formula; symmetry; system; experiment; method; remark; calculated band gap Eg [eV]
Pt2Mo-type MoNi2; -; (001) biaxial strain, ε = +1%; -; PBEsol; -; 0.00
Ga5PAs3Sb; Cm; on the lattice of In5PAs3Sb; -; HSE06; doubtful: the step to a band edge, which was taken from another method's bands, may not hold here; 0.00
RbLiMgF4; No. 123; at 4 gigapascals; -; GW (G₀W₀@PBE); -; 9.63
H2GeMoO6; No. 148; lattice fixed to that of H2SnMoO6; -; GW (G₀W₀@PBE); -; 2.05
Si3H; P-3m1; -; -; GW (G₀W₀@PBEsol); -; 1.47
SnSSe; -; two-dimensional (2D) nanosheet, -1.6% equibiaxial in-plane strain; -; PBEsol; -; 0.80
ordered Cd0.25Zn0.75O; No. 38; -; Cd0.25Zn0.75O (alloy, P63mc): band gap = 2.46 eV (film, near-band-edge luminescence); GW (G₀W₀@PBE); -; 1.15
MnP-type CrP; Pnma; -; -; PBEsol; -; 0.00
Ba2ZrSnO6; No. 123; -; BaZr0.5Sn0.5O3 (alloy, Pm-3m): band gap = 4.2 eV (UV-vis diffuse reflectance at room temperature); PBE; -; 1.58
CaGa2As2; P21/c; -; -; PBE0@PBE; -; 2.09
YZn5; No. 191; lattice fixed to that of YNi5; -; LDA (VWN); -; 0.00
cuprite Cu2O; -; (001) biaxial strain, ε = +1.2%; unstrained Cu2O (Pn-3m): band gap = 2.1 eV (direct); LDA; -; 0.54
TaMo2N3; C2/m; at 7.5 GPa; -; PBE; -; 0.00
Li2MnCoAs2; P-4m2; -1.2% biaxial strain in the (001) plane; -; PBEsol; -; 0.00
C15 CaPt2; No. 227; at 1.5 gigapascals; -; PBE; -; 0.00
wurtzite SiGe; P63mc; -; Si0.5Ge0.5 (alloy, amorphous): optical gap = 1.43 eV (film, hydrogenated a-Si,Ge:H, about 50 at.% Ge, magnetron sputtered, Tauc plot); HSE06@PBE; -; 0.99
RuSi; No. 198; lattice fixed to that of FeSi; -; r2SCAN; -; 0.28
Hg3Sb; No. 47; at 8 gigapascals; -; SCAN; -; 0.00
Rh2O3(II)-type Ga2O3; -; -; Ga2O3 (β, C2/m): band gap = 4.7 eV; HSE06@PBE; -; 3.71
YAl2BN4; No. 6; -; -; PBE0; -; 3.80
K2NiF4-type Ba2ZrO4; -; -; -; PBE; -; 3.12
B1 LiH; -; (001) biaxial strain, ε = +2%; -; HSE06@PBE; -; 3.75
rutile-type ZrO2; -; -; ZrO2 (P21/c): band gap = 5.5 eV; rSCAN; -; 4.18
ordered Hf0.5Zr0.5N; No. 187; -; -; revPBE; -; 0.00
Ga5PAs4; R3m; +1% biaxial strain in the (0001) plane; unstrained Ga5PAs4 (alloy, F-43m): band gap = 1.62 eV (300 K); LDA; -; 0.37
HfNbTi2O8; Pmmm; -1% biaxial strain in the (001) plane; -; PBEsol; -; 0.00
YInN2; No. 123; -; -; LAK; doubtful: so small a gap may close between the k-points; 0.06
TaNbAsP; Imm2; -; -; LDA; -; 0.00
Ti2W3; No. 12; -; -; AM05; -; 0.00
KLaBi; No. 139; +2.25% [001]/[100] shear strain; -; PBE; -; 0.00
AuAg3Sn4; No. 10; lattice fixed to that of AuCu3Sn4; -; PW91; -; 0.00
ordered Hf0.5Zr0.5NbN2; No. 25; (001) biaxial strain, ε = -2%; -; optB88-vdW; -; 0.00